Simulation summary

- GaAl4As5 (I-4), (100) surface, 9.0 Å film: r2SCAN E_vac − E_VBM 5.1 eV
- magnesium scandium aluminum oxide MgScAlO4 (R3m, rhombohedral), (11-20) slab, 4.9 Å slab: r2SCAN E_vac − E_VBM 5.7 eV
- Sn3S5Se (R3, rhombohedral), 2D sheet, 2-layer-thick film: PBEsol+D3(BJ) (remark: doubtful) E_vac − E_VBM 6.6 eV
- gallium phosphide GaP, (110) slab, 9.7 Å slab: PBEsol E_vac − E_VBM 5.3 eV [expt.: ionisation energy 6.01 eV ((110) face)]
- zinc mercury telluride ZnHgTe2 (R3m, rhombohedral), (11-20) slab, 6.8 Å slab: r2SCAN+rVV10 E_vac − E_VBM 5.4 eV
- hafnium tin oxide HfSnO4 (Cmmm, orthorhombic), (100) slab, 13.6 Å slab: LDA E_vac − E_VBM 7.8 eV
- LaTaO4 (I-4m2), (100) surface, 10.0 Å film: PBEsol E_vac − E_VBM 5.6 eV
- ScAlO3 (R3m), (11-20) surface, 11.2 Å film: PBEsol E_vac − E_VBM 6.4 eV
- calcium fluoride CaF2 (Pnma, orthorhombic), (010) slab, 5.5 Å slab: PBE E_vac − E_VBM 8.5 eV [expt.: CaF2 (Fm-3m): ionisation energy 11.96 eV (printed as work function, Fermi energy plus half the gap)]
- TiO2(B) (C2/m), (100) surface, 11.6 Å film: PBEsol E_vac − E_VBM 6.1 eV [expt.: TiO2 (anatase, I41/amd): ionisation energy 7.3 eV (valence band maximum relative to vacuum)]
- CuLaOS (P4/nmm, tetragonal), (100) slab, 7.9 Å slab: LDA E_vac − E_VBM 4.2 eV
- yttrium tantalum oxide YTaO4 (P2_1/c, monoclinic), (001) slab, 3.8 Å slab: PBE E_vac − E_VBM 6.1 eV
- HgAs2O6 (P-31m), (11-20) surface, 5.0 Å film: PBE E_vac − E_VBM 7.3 eV
- Bi4PO4Cl (C2/m), (010) surface, 7.8 Å film: PBE E_vac − E_VBM 4.6 eV
- 4H-SiC (P63mc), (10-10) surface, 10.7 Å film, hydrogen-capped: r2SCAN E_vac − E_VBM 5.2 eV
- PbCdSSe (R3m, rhombohedral), (11-20) slab, 4.1 Å slab: vdW-DF-C09 E_vac − E_VBM 5.2 eV
- hafnium zirconium sulfide HfZrS4 (C2/m, monoclinic), 2D sheet, 1 monolayer: PBE+D3(BJ) E_vac − E_VBM 6.4 eV
- magnesium zinc oxide MgZnO2 (P3m1, trigonal), (11-20) slab, 8.2 Å slab: PBE0@PBE E_vac − E_VBM 7.6 eV
- HInO2 (Pmn2_1, orthorhombic), (110) slab, 13.6 Å slab: PBE E_vac − E_VBM 6.6 eV
- In2GaAs2Sb (Imm2), (010) surface, 19.3 Å film: r2SCAN+D3(BJ) E_vac − E_VBM 4.7 eV
- BiSbI5Br, 2D sheet: PBE (remark: doubtful) E_vac − E_VBM 6.3 eV
- CuPt-ordered GaInAs2, (11-20) slab, 4.2 Å slab: PBE E_vac − E_VBM 5.0 eV
- B4 MgO, (10-10) slab, 8.6 Å slab: LDA E_vac − E_VBM 5.8 eV [expt.: MgO (Fm-3m): ionisation energy 9.1 eV (UPS)]
- TiSiO4 (Cmmm, orthorhombic), (100) slab, 15.6 Å slab: PBEsol E_vac − E_VBM 7.5 eV